Calculated properties

* tetragonal Pd2CuSn [P4/mmm], at 4 GPa: optB88-vdW softest optical mode frequency at q = 0 (negative if unstable) 87.79 1/cm
* monoclinic Si7C [Pm], biaxially strained by +3% in the (100) plane: r²SCAN cell volume per atom 18.2 A^3/atom
* monoclinic La4N2O3 [C2/m]: r²SCAN formation energy from the elements -2.70 eV per atom
* cubic NbMoRuCo [F-43m]: r²SCAN (remark: doubtful) cell volume per atom 14.8 A^3/atom
* monoclinic HfZrMo4O16 [C2/m], uniaxially strained by +3% along [100], zero transverse strain: r²SCAN (remark: doubtful) conduction-band effective mass 0.95 m_0
* monoclinic C2H5O3Re [P2_1/c], at 1.5 GPa: r²SCAN+D3(BJ) (remark: doubtful) hole eff. mass (directional harmonic avg.) 5.686 m_0
* hexagonal ZrIrSb [P-62m]: PET-MAD-S 1.6 (machine-learned potential) softest optical mode frequency at q = 0 (negative if unstable) -56.63 1/cm
* triclinic Pb4H6Cl10Si4 [P-1], at 4.5 GPa: HISS computed smallest direct gap 2.539 eV
* monoclinic Zn2SSe [Cm], ordered, space group Cm, 44% unlike pairs: r²SCAN cell volume per atom 21.1 A^3/atom
* rhombohedral MnZr3O8 [R-3m], lattice fixed to that of MnRh3O8: rev-vdW-DF2 average nearest-neighbor distance 1.962 Å, mean Zr-site bond distance (CN = 6) 2.061 Å
* rhombohedral Ga4Al3As7 [R3]: PET-MAD-S 1.6 (machine-learned potential) θ_D^el 344.9 K
* PtPdSi2 [P4/mmm]: LDA (VWN) (remark: doubtful: it includes the strain energy of another functional's geometry) total-energy difference E − E_Fm-3m 22.84 meV per atom
* Ba3Sn2O7 [Cmmm], -0.8% biaxial strain in the (100) plane: MACE-MPA-0 (machine-learned potential) cell volume per atom 16.4 A^3/atom
* double perovskite Ba2CuOsO6, biaxially strained by -4.5% in the (001) plane: GGA-PBEsol a 5.334 Å, unit-cell edge length c 9.195 Å, mass density 7.928 g cm⁻³, average nearest-neighbor distance 2.068 Å, minimum first-shell distance around O 1.895 Å, maximum distance from O to its first-shell neighbors 1.947 Å
* monoclinic C2HgN2Se2 [P2_1/c]: r²SCAN+D3(BJ) formation energy from the elements 0.35 eV per atom
* orthorhombic W3Nb [Cmcm]: GGA-PBEsol cell volume per atom 16.1 A^3/atom
* monoclinic Zn3Pt2Ga4 [C2/m]: PET-OMat-S (machine-learned potential) Hill shear modulus 16.64 GPa, VRH Young's modulus 47.02 GPa, Poisson's ratio (Voigt–Reuss–Hill average) 0.412, polycrystalline P-wave velocity 3.404 km s⁻¹, speed of sound (shear waves, polycrystal) 1.315 km s⁻¹, θ_D^el 174.1 K
* orthorhombic Cu4CdHgI8 [Amm2]: GFN1-xTB (tight binding) incompressibility 20 GPa
* tetragonal MgInSnSb [P4mm]: r²SCAN (remark: doubtful: the cell may not be fully relaxed) unit-cell edge length c 9.117 Å
* Cs2Rb2HgSb2 [R-3m], on the lattice of Cs2K2HgSb2: GGA-PBEsol C33 31.30 GPa, C44 3.39 GPa, Poisson's ratio (Voigt–Reuss–Hill average) 0.327, polycrystalline P-wave velocity 2.188 km s⁻¹, speed of sound (shear waves, polycrystal) 1.111 km s⁻¹, θ_D^el 101.6 K
* monoclinic CGeSi3 [C2/m], at 8 GPa: GGA-PBEsol a 11.48 Å, b lattice parameter 3.411 Å, unit-cell edge length c 8.819 Å, mass density 3.693 g cm⁻³, average nearest-neighbor distance 2.010 Å, minimum first-shell distance around Ge 2.034 Å
* orthorhombic In5PSb4 [Cmmm], at 1 GPa: DFT-LDA average DOS within approximately ±0.2 eV of the Fermi level 0.491 states/eV per atom
* monoclinic AlBN2 [P2_1/m]: rev-vdW-DF2 formation energy from the elements 0.01 eV per atom
* tetragonal Na3TaO4 [I-42m]: r²SCAN cell volume per atom 15.8 A^3/atom
* orthorhombic MnPtCo3Ni3 [Amm2]: GGA-PBEsol magnetic moment per atom 1.25 μ_B/atom
* tetragonal Zr4TiMg5 [P4/mmm], (001)-plane biaxial strain: +2%, cell clamped out of plane: GGA-PBEsol computed energy gap 0.00 eV
* rhombohedral YSc2In2N5 [R3m], under uniaxial strain of +2.25% in the [0001] direction: r²SCAN computed energy gap 1.47 eV
* tetragonal RbMgSb [P4/nmm]: GGA-PBEsol softest optical mode frequency at q = 0 (negative if unstable) 62.31 1/cm
* monoclinic N [C2/m], at 2 GPa: rev-vdW-DF2 computed smallest direct gap 6.959 eV [measured: N2 (Pa-3): optical gap = 8.5 eV (film, 6 K, VUV absorption)]
* rhombohedral KYIn2Cl6 [R3]: GGA-PBEsol softest optical mode frequency at q = 0 (negative if unstable) 45.43 1/cm
* YCoZn4 [F-43m], at 7.5 GPa: r²SCAN hole eff. mass (directional harmonic avg.) 0.219 m_0
* tetragonal Sc2TiPd [P4/mmm], lattice fixed to that of Sc2ZrPd: GGA-PBEsol (remark: doubtful) average DOS within approximately ±0.2 eV of the Fermi level 1.346 states/eV per atom, avg. Fermi velocity v_F 2.365 10⁵ m/s